DFT results

PET-OMat-S (machine-learned potential) run on Ti3VO8 (C222) (remark: without LO-TO splitting) finished: highest Γ-point phonon frequency = 777 cm⁻¹
PET-OMat-S (machine-learned potential) run on cuprous iodide (CuI), atomically thin sheet (remark: without LO-TO splitting) finished: highest Γ-point phonon frequency = 163 cm⁻¹
PBE+D3 run on In4Se3S (P3m1) (remark: without LO-TO splitting) finished: highest Γ-point phonon frequency = 261 cm⁻¹
PET-OMat-S (machine-learned potential) run on GeSb2SeTe3 (Imm2) (remark: without LO-TO splitting) finished: highest Γ-point phonon frequency = 168 cm⁻¹
CHGNet 0.3.0 (machine-learned potential) run on Sr3TeO6 (R-3) (remark: without LO-TO splitting) finished: highest Γ-point phonon frequency = 678 cm⁻¹
PET-MAD-S 1.6+D3(BJ) (machine-learned potential) run on aluminium oxide (Al2O3) (R3m), uniaxially strained by +2.4% along [0001] (remark: without LO-TO splitting) finished: highest Γ-point phonon frequency = 890 cm⁻¹; vs lab value: unstrained Al2O3 (corundum, R-3c): highest zone-centre phonon = 751 cm⁻¹ (ceramic, Raman backscattering)
PBEsol+D3(BJ) run on selenium (Se) (P3_121), (0001) in-plane biaxial strain of +3% (remark: without LO-TO splitting) finished: highest Γ-point phonon frequency = 204 cm⁻¹; vs lab value: unstrained Se (trigonal, P3121): highest zone-centre phonon = 237 cm⁻¹ (A1 mode, Raman scattering)
MACE-MPA-0 (machine-learned potential) run on Pb2GaNbO6 (P4/mmm) (remark: without LO-TO splitting) finished: highest Γ-point phonon frequency = 672 cm⁻¹
RPBE run on ordered Mg0.75Zn0.25S (Pm-3m), (001) in-plane biaxial strain of -1.5% (remark: without LO-TO splitting) finished: highest Γ-point phonon frequency = 314 cm⁻¹
SevenNet-0 (machine-learned potential) run on Sr2Mn2ZnPb3 (I4mm) (remark: without LO-TO splitting) finished: highest Γ-point phonon frequency = 192 cm⁻¹
PBE+D3(BJ) run on InGaS2 (P-6m2) (remark: without LO-TO splitting) finished: highest Γ-point phonon frequency = 332 cm⁻¹
Tersoff (force field) run on silicon dioxide (SiO2) (P6_322), at 8 GPa (remark: without LO-TO splitting) finished: highest Γ-point phonon frequency = 1339 cm⁻¹; vs lab value: SiO2 (rutile (stishovite), P42/mnm) at ambient pressure: highest zone-centre phonon = 967 cm⁻¹ (Raman scattering)
GGA-PBEsol run on Ga5NP3As (Imm2) (remark: without LO-TO splitting) finished: highest Γ-point phonon frequency = 449 cm⁻¹
GGA-PBE run on BeZnS2 (P3m1), biaxially strained by +3% in the (0001) plane, cell otherwise fixed (remark: without LO-TO splitting) finished: highest Γ-point phonon frequency = 529 cm⁻¹
GFN1-xTB (tight binding) run on MoSSe (P-6m2), at 1 GPa (remark: doubtful: it relaxed to a cell whose proportions differ from the given one's by over 8%; without LO-TO splitting) finished: highest Γ-point phonon frequency = 393 cm⁻¹; vs lab value: MoSSe (P3m1): highest zone-centre phonon = 442 cm⁻¹ (film, 1 layer, 10 K, Raman)
SevenNet-l3i5 (machine-learned potential) run on Mg5Zn2Se7 (Immm) (remark: without LO-TO splitting) finished: highest Γ-point phonon frequency = 248 cm⁻¹